Simulation summary

At the HSE06 level, Ga$_3$Pt$_3$Mg [R-3] shows a calculated band gap of 0.0 eV.
At the HSE06 level, ordered In$_{0.8}$Ga$_{0.2}$As [R3m] shows a calculated band gap of 0.3 eV. As measured, In0.8Ga0.2As (alloy, zinc blende, F-43m) has a band gap of 0.55 eV (film, 77 K, photoluminescence).
According to LDA, In$_4$GeS$_3$(001) surface [Pmmn] (8.5 Å thick film) has a calculated band gap of 0.0 eV.
According to HSE06, Ba3Ti2O6 [I4/mmm] has a calculated band gap of 0.0 eV.
According to HSE06, a film with its surfaces parallel to the (10-10) planes of InSc$_2$N (~14 Å thick, indexed on the ordered crystal's axes, outermost In replaced by Ga) has a calculated band gap of 0.0 eV.
According to HSE06, Cu$_2$NiPd [R-3m] has a calculated band gap of 0.0 eV.
According to r²SCAN, Ga$_2$Au$_5$Ge$_2$(100) surface [C2/m] (10.7 Å thick film) has a calculated band gap of 0.0 eV.
At the HISS level, half-Heusler PdZrGe(110) surface (6.5 Å thick film) shows a calculated band gap of 0.0 eV.
According to HSE06, VTa$_2$C$_2$ [R-3m] has a calculated band gap of 0.0 eV.
At the HSE06 level, Au$_3$BaSi(11-20) surface [R3m] (13.5 Å thick film) shows a calculated band gap of 0.0 eV.
According to HSE06, NbEuNaKO$_5$(100) surface [P4/nmm] (5.6 Å thick film) has a calculated band gap of 3.6 eV.
At the HISS+SOC level, TiWO$_4$(001) surface [P2$_1$] (5.1 Å thick film) shows a calculated band gap of 1.7 eV.
According to PBEsol, RhNbSb(110) surface [F-43m] (4.3 Å thick film) has a calculated band gap of 0.0 eV.
At the r²SCAN level, Zn$_3$Mg$_2$S$_4$Se(010) surface [Cm] (5.9 Å thick film) shows a calculated band gap of 3.2 eV.
According to PBEsol+DMFT, Ni4AgS8 [F-43m] has a calculated band gap of 0.0 eV.
According to sX-LDA, Al$_2$SbBi [I-42d] has a calculated band gap of 0.7 eV.